Computed values

We ran MACE-MPA-0 (machine-learned potential) on RuAlBiTiO6 in R3, No. 146 and found that its volume is 11.5 Å³ per atom.
When pyrite-type CdS2 in Pa-3, No. 205 is calculated with DFT (PBEsol), the volume is 20.7 Å³ per atom.
When B20 SnRh is calculated with DFT (r2SCAN), the volume is 17.2 Å³ per atom. When it is measured, the volume is 16.92 Å³/atom (diffraction).
When Ru2CoSi6 in Immm, No. 71 is calculated with DFT (PBEsol), the volume is 13.8 Å³ per atom.
We ran DFT (r2SCAN) on LaY3O6 in P3m1 and found that its volume is 14.3 Å³ per atom.
We ran PET-OMat-S (machine-learned potential) on FeCrB2 in Pmc2_1, No. 26 and found that its volume is 8.2 Å³ per atom.
We ran DFT (PBEsol) on AlGaCu2O4 in Pnnm, No. 58 and found that its volume is 10.4 Å³ per atom.
We ran DFT-LDA on CdPbSSe in R3m, No. 160 and found that its volume is 23.4 Å³ per atom.
When Sc4ZnMgS8 in F-43m, No. 216 is calculated with DFT (r2SCAN), the volume is 21.2 Å³ per atom.
We ran MACE-MPA-0 (machine-learned potential) on CoNiGeSi in P21/m and found that its volume is 12.6 Å³ per atom.
When Al3As2Sb in Imm2, No. 44 is calculated with PET-OMAD-S (machine-learned potential), the volume is 24.8 Å³ per atom.
When ordered Ga0.2Al0.8P in R3m, No. 160 is calculated with DFT (PBE), the volume is 20.9 Å³ per atom.